{"compound": "Na3VB6O13", "space_group": "P212121", "method": "DFT (r2SCAN)", "lattice constant a [Å]": 7.657, "lattice constant b [Å]": 10.181, "lattice constant c [Å]": 12.463, "experiment": "a = 7.736, b = 10.188, c = 12.57 Å (273 K, diffraction, on the paper's own axes)"}
{"compound": "MgTe₂O₅", "space_group": "Pbcn", "method": "DFT (LDA)", "lattice constant a [Å]": 7.198, "lattice constant b [Å]": 10.485, "lattice constant c [Å]": 5.861, "experiment": "a = 7.239, b = 10.658, c = 5.988 Å (295 K, diffraction, on the paper's own axes)"}
{"compound": "MAX-phase Ti₂GaN", "method": "AM05", "lattice constant a [Å]": 2.973, "lattice constant c [Å]": 13.199, "experiment": "a = 3.003 Å (hexagonal)"}
{"compound": "RbPb2Br5", "space_group": "I4/mcm", "method": "hybrid DFT (HSE06)", "lattice constant a [Å]": 8.509, "lattice constant c [Å]": 15.255, "experiment": "a = 8.445, c = 14.593 Å (tetragonal (NH4)Pb2Br5 type, 300 K, synchrotron X-ray powder diffraction)"}
{"compound": "Cr₅Ge₃", "space_group": "I4/mcm", "method": "r2SCAN0", "lattice constant a [Å]": 10.087, "lattice constant c [Å]": 5.004, "experiment": "a = 9.41, c = 4.783 Å (D8_m (W5Si3 type))"}
{"compound": "2H-SnS2", "space_group": "P-3m1", "method": "hybrid DFT (HSE06)", "lattice constant a [Å]": 3.660, "lattice constant c [Å]": 7.018, "experiment": "a = 3.67 Å (CdI2-type layered, single crystal, HRTEM)"}
{"compound": "orthorhombic VIr", "method": "revPBE+D3", "lattice constant a [Å]": 5.733, "lattice constant b [Å]": 6.645, "lattice constant c [Å]": 2.769, "experiment": "a = 5.791, b = 6.756, c = 2.796 Å (diffraction, on the paper's own axes)"}
{"compound": "GaBr₃", "space_group": "P2₁/c", "method": "MS2", "lattice constant a [Å]": 9.123, "lattice constant b [Å]": 5.933, "lattice constant c [Å]": 11.401, "cell angle β [degrees]": 108.09}